First-principles data

Calculations on Ag1 Cu1 In1 (I4mm, #107) with DFT-r2SCAN yield an E<sub>f</sub> of 0.0 eV per atom. With DFT-PBEsol, we obtain for Se2 Sn1 (Fdd2, #43) (remark: without LO-TO splitting) a highest phonon wavenumber at q = 0 (without LO–TO splitting) of 255 cm⁻¹. With PBEsol+SOC, we obtain for alpha-Ge a volume of 23 Å3/atom. Measurements on Ge (Fd-3m) find a volume of 22.63 Å³/atom (298 K, diffraction). Calculations on I2 Mg1 (R-3m, #166) with optPBE-vdW yield a lowest zone-center optical phonon frequency (negative if imaginary) of 60.51 cm⁻¹. Calculations on B4 Nb3 W1 (Cm, #8) with MS-PBEl yield a DOS near E<sub>F</sub> (about ±0.2 eV) of 0.277 states/eV per atom. With DFT-PBEsol, we obtain for MoPdGeSi (Pmn21) a volume of 15 Å3/atom. Calculations on Al4Si4AsP3 (Cm) with DFT-PBEsol yield an incompressibility of 85 GPa. With DFT-HSE06, we obtain for Bi2 S1 Se1 Te2 (P-1, #2) (at the lattice parameters of Sb<sub>2</sub>Te<sub>2</sub>SeS) a computed energy gap of 0.0 eV.